Calculated properties

Cu3Se2 (space group P-421m)
functional: r²SCAN
volume: 17 Å³ per atom
experiment: volume 17.54 Å³/atom (diffraction)

Rh2In2Sn (space group P3m1, #156)
functional: r²SCAN
volume: 19 Å³ per atom